Computed values

With MGGAC, we obtain for Mg4Sc5Rh (P4/mmm) (remark: doubtful) a density of states within about 0.2 eV of the Fermi level of 0.669 states/eV per atom.
Calculations on V3W2Mo3 (Immm) with LDA yield a theoretical band gap of 0.00 eV.
With optB86b-vdW, we obtain for a neutral vacancy on the selenium sublattice (V<sub>Se</sub>) in ordered GeS<sub>0.25</sub>Se<sub>0.25</sub>Te<sub>0.5</sub> (R3m, No. 160) (32-atom supercell, referenced to the pure elements) (remark: doubtful: it includes the strain energy of another functional's geometry) a defect formation energy of 1.97 eV.
With HSE12, we obtain for Bi substituting for Se (site 9 of 9) in Ta4MoSSe9 (Cm) (1 in 27) a density of states within about 0.4 eV of the Fermi level of 0.517 states/eV per atom.
With optPBE-vdW, we obtain for the Co<sub>2</sub>Cu<sub>5</sub>(11-20) surface (R-3m, No. 166) (6.2 Å thick) (remark: doubtful: it includes the strain energy of another functional's geometry) a surface energy of 1.85 J/m2.
Calculations on a neutral Ca vacancy in CaLaGaSi (Amm2) (28-atom cell, from the pure elements) with HSE06 (remark: doubtful: it includes the strain energy of another functional's geometry) yield a defect formation energy of 2.60 eV.
Calculations on boron incorporated on the carbon sublattice (B<sub>C</sub>) (site 2 of 2) in Y<sub>2</sub>C<sub>2</sub>Se (P-1, No. 2) (1/12 substitution) with PBEsol yield a lattice constant a of 3.972 Å, a lattice constant b of 6.803 Å, a lattice constant c of 7.025 Å, a mean distance from the doped site to its nearest neighbour of 1.399 Å and a change in volume per atom of 0.687 %.
With HISS, we obtain for the YAgS<sub>2</sub>(100) surface (P2/m, No. 10) (13.0 Å thick) a theoretical smallest direct gap of 3.568 eV.
With r2SCAN, we obtain for LaZn<sub>4</sub> (Cmcm, No. 63) an energy of formation of -0.37 eV/atom. Experiment gives it a formation enthalpy of -162 kJ/mol (give or take 0.031, at 298 K, by solution calorimetry in tin).
Calculations on manganese incorporated on the tin sublattice (Mn<sub>Sn</sub>) in A15 Ta<sub>3</sub>Sn (1/8 substitution) with PBEsol yield a density of states within about 0.4 eV of the Fermi level of 0.951 states/eV per atom.
Calculations on a neutral gallium-on-indium antisite defect (Ga<sub>In</sub>) (next to 3 As and 1 P) in In<sub>3</sub>Ga<sub>4</sub>PAs<sub>6</sub> (P1, No. 1) (28-atom supercell, referenced to the pure elements) with LDA (remark: doubtful: it includes the strain energy of another functional's geometry) yield a defect formation energy of -0.16 eV.
With r2SCAN, we obtain for Te substituting for As (site 1 of 2) in Al3As2Sb (P63mc) (1 in 16) a theoretical widest gap near the Fermi level of 0.820 eV and a theoretical gap between filled and empty levels of 0.000 eV.
With SevenNet-l3i5 (machine-learned potential), we obtain for LaAuAs (P6<sub>3</sub>/mmc, No. 194) (remark: doubtful: it relaxed to a cell whose proportions differ from the given one's by over 8%) an energy of formation of -1.06 eV/atom.
Calculations on La<sub>2</sub>Pt<sub>2</sub>Mg (P4/mbm, No. 127) with r2SCAN yield a density of 9.286 g/cm³, a mean distance to the nearest neighbour of 2.979 Å, a lattice constant a of 7.842 Å, a lattice constant c of 4.026 Å and a mean distance from Mg to its 4 nearest neighbours of 3.045 Å.
With r2SCAN+D3(BJ)+SOC, we obtain for MgCdTeSe (Cc) an energy of formation of -0.92 eV/atom.
With PBEsol, we obtain for a neutral palladium self-interstitial (Pd<sub>i</sub>) in MgPd<sub>7</sub>Te<sub>2</sub> (I4/mmm, No. 139) (simulation box of 30 atoms) a density of states within about 0.4 eV of the Fermi level of 0.461 states/eV per atom.
With HSE06+D3(BJ), we obtain for Bi substituting for W (next to 6 Se) in TaWSSe3 (P3m1) (1 in 6) a density of states within about 0.4 eV of the Fermi level of 0.349 states/eV per atom.
With MACE-MPA-0 (machine-learned potential), we obtain for CaAuIn<sub>2</sub> (Cmcm, No. 63) a volume of 24.5 Å³/atom. As measured, it has a volume of 23.29 Å³/atom (diffraction).
With PBEsol, we obtain for the Ir(Ru) defect in calcium lanthanum ruthenium oxide Ca2LaRuO6 (R-3, No. 148) (1 out of 4) (remark: doubtful: the moment doesn't fit the electron count, so bands are partly filled on this k-mesh) a net spin moment of the cell of 6.872 μB and a largest spin moment on one atom of 1.903 μB.
With PBEsol+DMFT, we obtain for Ti2AlC MAX phase (P63/mmc) a largest lasting moment of a d shell in the paramagnet of 0.007 μB and a largest instantaneous moment of a d shell of 1.553 μB.
Calculations on TaPtS<sub>2</sub>Se<sub>2</sub> (P3m1, No. 156) with rVV10 yield a density of states within about 0.4 eV of the Fermi level of 0.336 states/eV per atom.
Calculations on a (001)-oriented film of Ti<sub>2</sub>NbGe<sub>6</sub> (approximately 14 Å in thickness, {0001}-oriented in the parent hexagonal frame, molybdenum in place of the outermost titanium) with PBEsol yield a density of states within about 0.2 eV of the Fermi level of 0.650 states/eV per atom.
Calculations on a neutral vacancy on the aluminum sublattice (V<sub>Al</sub>) (site 3 of 5) in ordered LaGa<sub>0.5</sub>Al<sub>3.5</sub> (P4mm, No. 99) (simulation box of 30 atoms) with LDA (remark: doubtful: the average over energy may be far from the value at the Fermi level itself, and can even change the other way) yield a density of states within about 0.4 eV of the Fermi level of 0.434 states/eV per atom.
With PET-OMat-S (machine-learned potential), we obtain for the BaZnSi(11-20) surface (P6<sub>3</sub>/mmc, No. 194) (6.4 Å thick) a surface energy of 0.71 J/m2.